compound; space group; method; remark; result; experiment
CoMnO4; P-1; r2SCAN + spin-orbit coupling; -; "magnetic anisotropy energy density 0.56 MJ/m³; MCA energy 0.093 meV per magnetic atom"; -
CuMo3O10·H2O; Pnma; HSE06; -; computed E_g^dir 3.56 eV; -
RhGe2; C2/m; r2SCAN; -; second-order elastic constant C46 16.4 GPa; -
ZrNiRhPd; Pmmm; r2SCAN; -; "average Bader charge of Zr 1.72 e; average Bader charge of Ni -0.24 e; average Bader charge of Rh -0.77 e; average Bader charge of Pd -0.71 e"; -
Zn2MnTe3; Cc; r2SCAN+rVV10; -; "average Bader charge of Zn 0.60 e; average Bader charge of Mn 0.96 e; average Bader charge of Te -0.72 e"; -
Na2Ca2Ta3O10; I4/mmm; r2SCAN; -; E_form -2.97 eV per atom; -
ZrPdPtZn; I-4m2; r2SCAN; -; electronic DOS at the Fermi energy 0.28 per eV per atom; -
C7H8BBrO3; P-1; r2SCAN+rVV10; -; CBM effective mass 5.40 mₑ; -
Sr2NdCu2NbO8; I4/mcm; r2SCAN; 4f levels left out; computed E_g^dir 0.91 eV; -
Mn4GaGeC2; P-6m2; r2SCAN; -; "CIE 1976 lightness 78; color coordinate a* -2; CIELAB b* 5; C* (CIELAB color) 6"; -
Pd6Cu5Te; Immm; r2SCAN; -; ⟨ε_2^inter⟩ (800–2500 nm) 46; -
Ce2AgO2S2; P-3m1; r2SCAN; -; "width of the hyperbolic frequency range 0.00 eV; ⟨ε_2^inter⟩ (800–2500 nm) 0.52"; -
YBrCl2; C2/m; r2SCAN + spin-orbit coupling; -; "spin splitting of the valence band 0.00 meV; spin-splitting parameter α of the valence band 0.00 eV Å; conduction-electron spin splitting 0.00 meV; conduction-band spin-splitting coefficient α 0.00 eV Å"; -
Y8Sb3Te4S; R-3m; r2SCAN+rVV10; -; average volume per atom 28.3 Å³/atom; -
Mn3PSe8; R-3m; r2SCAN+rVV10; -; "second-order elastic constant C11 132 GPa; second-order elastic constant C12 24.9 GPa; second-order elastic constant C13 13.7 GPa; second-order elastic constant C33 34.8 GPa; second-order elastic constant C44 8.4 GPa; second-order elastic constant C14 1.2 GPa"; -
fergusonite LaNbO4; C2/c; r2SCAN; -; bulk modulus B 103 GPa; bulk modulus = 111 GPa (high-pressure study to 3.3 GPa)
AcOBr; P4/nmm; r2SCAN; -; "mean atoms-in-molecules (AIM) basin volume for Ac 22.8 Å^3; mean atoms-in-molecules (AIM) basin volume for O 14.1 Å^3; mean atoms-in-molecules (AIM) basin volume for Br 33.6 Å^3"; -
C6H6N4O2; P-1; r2SCAN+rVV10; -; "energy above hull (E_hull) 176 meV atom⁻¹; cohesion energy 5.01 eV per atom; density 1.73 g/cm³"; -
HfNb2Te4Se2; P3m1; r2SCAN+rVV10; -; total magnetic moment per atom 0.20 μ_B/atom; -
YbAu2; I4/mmm; r2SCAN; -; electronic DOS at the Fermi energy 1.49 per eV per atom; -
Sr2SnSe3; C2/c; r2SCAN + spin-orbit coupling; -; "spin splitting of the valence band 0.00 meV; spin-splitting parameter α of the valence band 0.00 eV Å; conduction-electron spin splitting 0.00 meV; conduction-band spin-splitting coefficient α 0.00 eV Å"; -
pyrochlore Yb2V2O7; -; HSE06; -; computed band gap 2.05 eV; -
Hf2Zn2Al; P4/mbm; r2SCAN; -; "real permittivity ε′ at 633 nm -1.1; absorptive part ε_2 of the complex permittivity for 633 nm light 21"; -
Ra2ScCmO6; Fm-3m; r2SCAN; -; computed band gap 0.00 eV; -
LaRh2Al2; I4/mmm; r2SCAN; -; E_form -0.92 eV per atom; -
Ba4PNI2; P2/m; r2SCAN+rVV10; -; energy offset between the first and second valence bands 0.06 eV; -
Tb3AcS6; P21/m; r2SCAN+rVV10; -; "shortest Tb–S distance 2.66 Å; shortest Ac–S distance 3.03 Å"; -
K2CeYS4; P2/m; r2SCAN+rVV10; -; site-resolved magnetic moment (Ce) 0.99 Bohr magnetons; -
GaCrS3; Pnma; r2SCAN shifted to the HSE06 gap; -; "lowest photon energy with direct absorption coefficient α_dir ≥ 1 μm⁻¹ 2.97 eV; computed excess of the optical onset over the energy gap 0.13 eV; lowest photon energy with direct absorption coefficient α_dir ≥ 10 μm⁻¹ 3.16 eV; direct optical absorption coefficient α at λ = 589 nm 0.00 per μm; ideal solar cell efficiency η (thickness L = 0.5 μm, direct absorption) 4.9 %"; -
C24H38N2O4; P-1; r2SCAN+rVV10; -; "n(N 2p) per atom summed over filled states 3.7; normalized first moment of the occupied N 2p projected density of states about the VBM -6.80 eV"; -
C14H12Br2N2Pb; C2/c; r2SCAN+rVV10; -; average volume per atom 11.9 Å³/atom; -
beta-In2S3; -; r2SCAN shifted to the HSE06 gap; -; "n_o(589 nm) 2.69; index of refraction along c at a wavelength of 589 nm 2.72"; In2S3 (γ, P-3m1): refractive index = 3.06 (300 K, As-doped)